## CuAu-ordered Ga0.5Al0.5N
r2SCAN results
energy difference ΔE with respect to the Pmn21 phase: 10.16 meV atom⁻¹

## HfTi2CN2 [P3m1, trigonal]
revPBE results
remark: doubtful: it includes the strain energy of another functional's geometry
E_f: -1.3 eV per atom

## intermetallic Lu3NiGa5 [P-62m, hexagonal], uniaxial strain ∥ [0001]: +1%
PBEsol results
computed band gap: 0.0 eV

## AlIn6As5Sb2 [Cm, monoclinic], uniaxial strain ∥ [010]: -1%
PET-OMat-S (machine-learned potential) results
volume per atom: 30 A^3/atom

## magnesium sulfide [P63mc, hexagonal]
PBE+D3(BJ) results
volume per atom: 22 A^3/atom
lab value: MgS (Fm-3m): volume = 17.61 Å³/atom (diffraction)

## ordered Hg0.5Zn0.5S0.5Se0.5 [R3m, rhombohedral], under biaxial strain of +3% in the (0001) plane
PET-OMat-S (machine-learned potential) results
strain energy Es: 13.03 meV atom⁻¹
mean in-plane stress σ∥ (positive = tensile): 2.641 GPa

## Cr2S3 [R-3]
PBE results
largest local spin magnetic moment μ_spin: 2.288 μB
lab value: ordered moment = 1.82 μB (β, for Cr, 4.2 K, Cr III site)

## tantalum nitride [P63/mmc, hexagonal]
optB88-vdW results
density of electronic states g(E) within roughly 0.2 eV on either side of the Fermi level: 0.264 states/eV per atom

## ordered MgSe0.75Te0.25 [P3m1, trigonal]
PBE results
direction-averaged hole mass mh (harmonic mean): 0.519 mₑ

## lead bismuth tantalum oxide (Pb2BiTaO6) [P4/mmm, tetragonal]
PBE results
computed band gap: 0.0 eV

## MoTiN2 [P4/mmm], on the lattice of ZrTiN2
LAK results
density of electronic states g(E) within roughly 0.2 eV on either side of the Fermi level: 0.695 states/eV per atom
Fermi-surface average of vF: 4.662 10⁵ m/s

## ZnK4AsP [R3m, rhombohedral], uniaxial strain ∥ [11-20]: -1.5%
r2SCAN results
remark: doubtful
direction-averaged hole mass mh (harmonic mean): 2.409 mₑ